Calculations on intermetallic MnAu2In (space group Pmmm) with LDA yield a formation energy of 0.04 eV per atom.
With HSE06+D3, we obtain for In2Al5GaTe4S4 (space group Cm) a theoretical smallest direct gap of 0.665 eV.
With r²SCAN, we obtain for Ga4AlAs2Sb3 (space group Imm2) a theoretical smallest direct gap of 0.436 eV.
With r²SCAN, we obtain for Al6NPAs4 (space group Pm) a formation energy of -0.66 eV per atom.
With OFR2, we obtain for calcium fluorotitanate (space group Fm-3m) a formation energy of -3.62 eV per atom.
Calculations on Lu4NO3 (space group Pm-3m) with GAM yield a volume of 14.0 Å³ per atom.
Calculations on AgInTeS (space group I2_12_12_1) with HSE03 yield a theoretical smallest direct gap of 0.954 eV.
Calculations on the nickel gallium arsenide Ni5GaAs (space group P4/mmm) with PET-OMat-S (machine-learned potential) yield a volume of 12.3 Å³ per atom.
Calculations on D019 WCo3 (space group P63/mmc) with PBEsol+DMFT yield a largest lasting moment of a d shell in the paramagnet of 0.206 μB, a largest instantaneous moment of a d shell of 1.454 μB and a mass enhancement of the quasiparticles of 1.487.
Calculations on lead zirconium oxide (space group Amm2) (under uniaxial strain of -0.75% in the [001] direction) with HSE yield a longest distance from Zr to its first shell of neighbours of 2.205 Å and a mean transverse strain of 0.180 %.
Calculations on 4H-gallium monoselenide (under uniaxial strain of +1.2% in the [1-100] direction) with r²SCAN+D3(BJ) yield a volume of 24.6 Å³ per atom. In experiments on unstrained GaSe (P63mc), the volume is 24.41 Å³/atom (diffraction).
With BEEF-vdW, we obtain for Zr2SiC (space group P6_3/mmc) a volume of 16.2 Å³ per atom.
With SCAN, we obtain for Pb2MgSbBi (space group Cmc2_1) a theoretical band gap of 0.00 eV.
Calculations on the cesium lead hafnium selenide Cs2PbHfSe4 (space group P2/m) with SCAN+rVV10 yield an electron effective mass of 0.52 electron masses.
With DD-r²SCANH, we obtain for C16F8I2 (space group P2_1/c) (2 GPa) a theoretical smallest direct gap of 3.680 eV.
Calculations on MgSc2Sn2 (space group P4/mbm) with r²SCAN yield a formation energy of -0.56 eV per atom.
With vdW-DF-cx, we obtain for intermetallic Lu2IrCo (space group P4/mmm) (5 GPa) (remark: doubtful: the k-mesh, or the interpolation on it, may be too coarse) a density of states within about 0.2 eV of the Fermi level of 0.424 states/eV per atom.
With MACE-MPA-0 (machine-learned potential), we obtain for Sr2Bi2O2S3 (space group C2/m) (remark: without LO-TO splitting) a highest zone-center phonon of 576 cm⁻¹.
With r²SCAN+rVV10, we obtain for CuGaSeTe (space group R3m) a density of states within about 0.2 eV of the Fermi level of 0.259 states/eV per atom.
Calculations on Sn3PtS6Se2 (space group P3m1) with r²SCAN+D3(BJ) yield a hole mass (harmonic mean over directions) of 1.625 m_e.
Calculations on intermetallic Au6CdBi (space group Pmm2) with PET-MAD-S 1.6 (machine-learned potential) (remark: without LO-TO splitting) yield a highest zone-center phonon of 125 cm⁻¹.
With HSE, we obtain for the cadmium aluminum fluoride CdAlF5 (space group Immm) (lattice parameters set to CuAlF5 values) an onset of strong absorption (10 per μm) of 9.433 eV, a reflectance at 589 nm of 2.545 %, a refractive index at 589 nm of 1.380, an extinction coefficient at 589 nm of 0.000, a refractive index at 193 nm of 1.435 and an extinction coefficient at 193 nm of 0.000.
Calculations on YPt4Ag (space group F-43m) (on the lattice of CaPt4Ag) with PBEsol+SOC yield a theoretical band gap of 0.00 eV.
Calculations on molybdenum(III) sulfide (space group P2_1/m) (under uniaxial strain of +0.5% in the [010] direction) with PET-OMat-S (machine-learned potential) yield a volume of 16.7 Å³ per atom. Experiment gives unstrained Mo2S3 (P21/m) a volume of 16.48 Å³/atom (diffraction).
With RS-DDH, we obtain for Nb3TeCl7 (space group P3m1) a theoretical band gap of 1.76 eV.
With HSE, we obtain for intermetallic TiNb5Ir2 (space group P-4m2) a theoretical band gap of 0.00 eV.
With GGA-PBEsol, we obtain for Pu3Pb (space group P4mm) a density of states within about 0.4 eV of the Fermi level of 3.417 states/eV per atom and a largest spin moment on one atom of 5.117 μB.
Calculations on intermetallic ZrFePd2 (space group I4/mmm) with HSEsol yield a volume of 15.5 Å³ per atom.
Calculations on MgGeSe3 (space group Pnma) with GGA-PBEsol yield a density of states within about 0.4 eV of the Fermi level of 0.354 states/eV per atom.
Calculations on lithium iodate (space group P6_3) (+2% strain along [0001], no Poisson relaxation) with GGA-PBEsol (remark: without LO-TO splitting) yield a highest zone-center phonon of 777 cm⁻¹. In the lab, unstrained LiIO3 (P63) shows a highest zone-centre phonon of 848 cm⁻¹ (single crystal, E1 polar mode, Raman).
Calculations on Pb2SeBr2 (space group R-3m) with HSE yield a theoretical smallest direct gap of 2.034 eV.
Calculations on ordered Ga0.25Sc0.75N (space group C2/m) with HSE yield a theoretical smallest direct gap of 2.377 eV.